With PBEsol, we obtain for Hf2TaGeO8 in Pmm2 (at 6 GPa) an electronic density of states near the Fermi level (within about 0.4 eV) of 0.178 states/eV per atom. Calculations on PZT 50/50 (Pb2ZrTiO6) in P4/mmm (Pmmm initial structure) with PBE+U yield a ΔE relative to P4/mmm of 0.00 meV atom⁻¹. Calculations on gamma-silicon nitride with r²SCAN yield a calculated smallest valence-to-conduction band gap at the same k-point of 4.055 eV. In experiments on it, the band gap is 4.8 eV (cubic spinel, powder, soft X-ray absorption and emission spectroscopy). Calculations on VZrSSe3 in P3m1 with rev-vdW-DF2 yield a crystallographic density D_x of 5.258 g/cm3, a mean nearest-neighbour (NN) spacing of 2.557 angstrom, a lattice parameter along the a axis of 3.558 angstrom, a lattice parameter c of 11.84 angstrom and a ⟨d⟩ from the Zr site to its 6 NNs of 2.662 angstrom. Calculations on TaW2Mo in C2/m (C2/m atomic arrangement with 44% mixed pairs) with r²SCAN yield an electronic density of states near the Fermi level (within about 0.4 eV) of 0.411 states/eV per atom. With PBEsol, we obtain for TiIn in P4/mmm (uniaxially strained by +0.75% along [100]) a lattice parameter c of 4.173 angstrom, a crystallographic density D_x of 7.351 g/cm3, a mean nearest-neighbour (NN) spacing of 2.956 angstrom, a shortest In–X distance (X in the first shell) of 2.956 angstrom, a longest In bond length in the first coordination shell of 2.980 angstrom and an average transverse strain of -0.204 %. With RPBE, we obtain for PtPdCo2Ge4 in Pm (remark: doubtful: it includes the strain energy of another functional's geometry) an E_form of -0.20 eV per atom. With PBEsol, we obtain for a two-dimensional (2D) nanosheet of BiSbS3 (fixed BiSbSe3 cell) (remark: doubtful) a valence band maximum below the vacuum level of 6.24 eV. With r²SCAN+rVV10, we obtain for NbMoCo6 in P-6m2 (remark: doubtful) a net magnetic moment μ of 0.36 μB/atom. With PBEsol, we obtain for InSc3AlN5 in Cm a directionally averaged hole effective mass (harmonic mean) of 0.581 mₑ. With PBE+D3(BJ), we obtain for selenium (Se) in P3_121 a directionally averaged hole effective mass (harmonic mean) of 0.234 mₑ, a VRH shear modulus G of 18.96 GPa, a Young's modulus (Voigt–Reuss–Hill average) of 46.26 GPa, an elastic stiffness constant C11 of 35.66 GPa and an elastic stiffness constant C12 of 9.30 GPa. In experiments on it, the hole mass is 1.4 m_e (trigonal, density-of-states), the shear modulus is 6.46 GPa (gray), the Young's modulus is 24 GPa, the C11 is 18.7 GPa (hexagonal, single crystal, 300 K) and the C12 is 6.6 GPa (single crystal). With HSE06@PBE, we obtain for ferroelectric lithium tantalate in R3c a calculated smallest valence-to-conduction band gap at the same k-point of 5.653 eV. Experiment gives LiTaO3 (R3c) a smallest direct gap of 4.9 eV (298 K). Calculations on a two-dimensional (2D) nanosheet of lead(II) oxide (PbO) (in-plane strain: +1.5%, biaxial) with HSE06@PBE yield a valence band maximum below the vacuum level of 5.41 eV. With PBEsol, we obtain for KTi2CP in P4mm a compression modulus of 51 GPa. With SCAN, we obtain for tetragonal lanthanum dicarbide an electronic density of states near the Fermi level (within about 0.2 eV) of 0.325 states/eV per atom and an average Fermi velocity of 7.634 10⁵ m/s. Calculations on Al5P2As2Sb in I-4m2 with PET-OMAD-S (machine-learned potential) yield a VRH shear modulus G of 34.86 GPa, a Young's modulus (Voigt–Reuss–Hill average) of 89.61 GPa, an elastic stiffness constant C11 of 119.8 GPa, an elastic stiffness constant C12 of 34.57 GPa, an elastic stiffness constant C13 of 53.75 GPa and an elastic stiffness constant C33 of 101.9 GPa. Calculations on Cd3Be3S5Se in P3m1 (-1% uniaxial strain along [0001]) with r²SCAN yield a calculated smallest valence-to-conduction band gap at the same k-point of 2.250 eV. With MACE-MPA-0 (machine-learned potential), we obtain for SnGe2SiO8 in P2/m ((001)-plane biaxial strain: -1%) a volume per atom of 9.9 Å^3/atom. With PBE, we obtain for Sr2PdZnSi6 in Cm (under an applied pressure of 5 GPa) a longest Si bond length in the first coordination shell of 2.508 angstrom and a relative volume variation of -5.583 %. With SevenNet-l3i5 (machine-learned potential), we obtain for RuFeS4 in P2/m ((010)-plane biaxial strain: +1.5%) a volume per atom of 14.7 Å^3/atom. Calculations on GeSi3C3Sn in P3m1 with PET-OMAD-S (machine-learned potential) (remark: without LO-TO splitting) yield a top zone-centre optical mode of 806 1/cm. Calculations on PrRhNiGe9 in C2/c with PBE yield a volume per atom of 19.7 Å^3/atom. Calculations on NbRuB in P-62m with PET-OMat-S (machine-learned potential) yield an elastic stiffness constant C44 of 162.5 GPa, a Poisson's ratio from the Hill-averaged bulk and shear moduli of 0.308, a polycrystalline P-wave velocity of 6.737 km/s, a polycrystalline transverse sound velocity of 3.548 km/s and a Debye temperature (elastic) of 509.7 K. In experiments on NbRuB (Pmma), the Debye temperature is 468 K (from the low-temperature heat capacity). Calculations on MoSeTe in P6_3mc with MS2 yield an effective mass of electrons of 0.52 mₑ.